{"compound": "Cd5ZnSe2Te4", "space_group": "P3m1", "system": "Sb substituting for Te (site 2 of 4), 1 in 16", "method": "LDA", "remark": "doubtful: the moment doesn't fit the electron count, so bands are partly filled on this k-mesh", "net spin magnetization integrated over the cell [μB]": 0.526, "max. atomic spin moment ms [μB]": 0.094}
{"compound": "CdZn₂S₃ (100) surface", "space_group": "Imm2, No. 44", "system": "d_slab = 9.7 Å", "method": "HSE06", "mean nearest-neighbour distance [angstrom]": 2.338, "geometric slab thickness excluding atomic radii [angstrom]": 8.262, "shortest nearest-neighbor distance [angstrom]": 2.263}
{"compound": "BaTiAs2O8", "space_group": "C2/m", "system": "Ge substituting for As, 1 in 8", "method": "PBEsol", "remark": "doubtful", "calculated width of the largest electronic gap close to EF [eV]": 2.529}
{"compound": "beta-GaS", "measured": "a = 3.57, c = 15.4 Å (hexagonal), density 3.864 g/cm³", "method": "rev-vdW-DF2", "cell length a [angstrom]": 3.605, "c lattice constant [angstrom]": 15.40, "theoretical density [g/cm^3]": 3.901, "mean nearest-neighbour distance [angstrom]": 2.349, "mean interatomic distance between gallium and its 4 nearest neighbouring atoms [angstrom]": 2.375}
{"compound": "MgSO4", "space_group": "Pmn21", "system": "neutral O vacancy (site 2 of 3), 24-atom cell, from the pure elements", "method": "SevenNet-l3i5 (machine-learned potential)", "energy of formation [eV]": 2.56}
{"compound": "Y₃GaS₆", "space_group": "Cmc2₁, No. 36", "measured": "band gap 2.88 eV (powder, optical absorption edge)", "method": "DD-r2SCANH", "calculated width of the largest electronic gap close to EF [eV]": 3.537, "calculated energy separation between the highest filled and lowest empty states [eV]": 3.537}
{"compound": "GeTe₂", "system": "film with its surfaces parallel to the (001) planes, ca. 12 Å thick", "method": "HSE06", "calculated Eg [eV]": 0.76}
{"compound": "Ca₃Au₄", "space_group": "R-3, No. 148", "system": "Zn dopant on an Au site (site 1 of 3), sublattice concentration 1/16", "method": "PBEsol", "ΔE_sub [eV]": 0.99}
{"compound": "RhPt₃ (110) surface", "space_group": "P4/mmm, No. 123", "system": "d_slab = 5.8 Å", "method": "PBEsol", "D(E) averaged from about 0.2 eV below to about 0.2 eV above EF [states/eV per atom]": 1.867}
{"compound": "ordered Mg₀.₃₇₅Cd₀.₆₂₅Te", "space_group": "Pm, No. 6", "system": "neutral Mg vacancy defect (site 1 of 3), periodic cell with 32 atoms", "method": "r2SCAN", "net spin magnetization integrated over the cell [μB]": 2, "max. atomic spin moment ms [μB]": 0.344}
{"compound": "Hf₂Pt₃", "space_group": "I4/mmm, No. 139", "method": "HSE06", "remark": "doubtful: it includes the strain energy of another functional's geometry", "ΔEf [eV/atom]": -1.27}
{"compound": "Ti₃Cu", "space_group": "P4/mmm, No. 123", "method": "HSE06", "calculated Eg [eV]": 0.00}
{"compound": "β-BiFeO₃ (100) surface", "system": "d_slab = 11.1 Å", "method": "PBEsol", "remark": "not the ground state", "D(E) averaged from about 0.2 eV below to about 0.2 eV above EF [states/eV per atom]": 0.525, "spin polarisation in the vicinity of the Fermi level [%]": -63.61}
{"compound": "Ba2UNiO6", "space_group": "Fm-3m", "method": "TM", "max. atomic spin moment ms [μB]": 1.564}
{"compound": "ScCu₄P₂", "space_group": "R-3m, No. 166", "method": "r2SCAN", "D(E) averaged from about 0.2 eV below to about 0.2 eV above EF [states/eV per atom]": 0.172}
{"compound": "alpha-Zr₂N₂S", "measured": "volume 14.43 Å³/atom (diffraction)", "method": "HSE06", "atomic volume [A^3/atom]": 14.4}
{"compound": "Cu₃BiSe₄", "space_group": "Pmn2₁, No. 31", "system": "Zn dopant on a Cu site (site 1 of 2), sublattice concentration 1/12", "method": "r2SCAN+rVV10", "ΔE_sub [eV]": -0.99}
{"compound": "Ti₉In₃O₂", "space_group": "P-3m1, No. 164", "method": "PBEsol+DMFT", "max. long-lived d moment (PM state) [μB]": 0.348, "max. instantaneous d moment [μB]": 1.671}
{"compound": "HfVS₂Se₂", "system": "neutral Hf vacancy defect in a sheet, periodic cell with 36 atoms", "method": "LDA", "D(E) averaged from about 0.4 eV below to about 0.4 eV above EF [states/eV per atom]": 0.455, "spin polarisation in the vicinity of the Fermi level [%]": 26.42, "net spin magnetization integrated over the cell [μB]": 2.851, "max. atomic spin moment ms [μB]": 0.625}
{"compound": "V₃Se₄ (010) surface", "space_group": "C2/m, No. 12", "system": "d_slab = 8.3 Å", "method": "PBEsol", "remark": "not the ground state; doubtful", "specific surface energy [J/m²]": 0.99}
{"compound": "Pt3Pd2Zn4", "space_group": "P-3m1", "system": "(11-20) surface, 6.4 Å film", "method": "r2SCAN", "WF [eV]": 4.96}
{"compound": "ZrV₉Mo₂Si₄", "space_group": "P1, No. 1", "system": "two solute atoms near each other", "method": "r2SCAN", "remark": "doubtful: the cells may differ in a second way, such as a distortion that only some of them made, so their differences needn't come from the stated change", "pair interaction energy (negative = attractive) [eV]": -0.490}
{"compound": "Nb4SnSe8", "space_group": "F-43m", "system": "(001) surface, 15.8 Å film", "method": "r2SCAN", "mean nearest-neighbour distance [angstrom]": 2.541, "geometric slab thickness excluding atomic radii [angstrom]": 13.78, "shortest nearest-neighbor distance [angstrom]": 2.455}
{"compound": "Zr₄Co", "space_group": "Ibam, No. 72", "method": "PBEsol", "lowest zone-centre optic mode frequency (negative when imaginary) [cm⁻¹]": 52.04}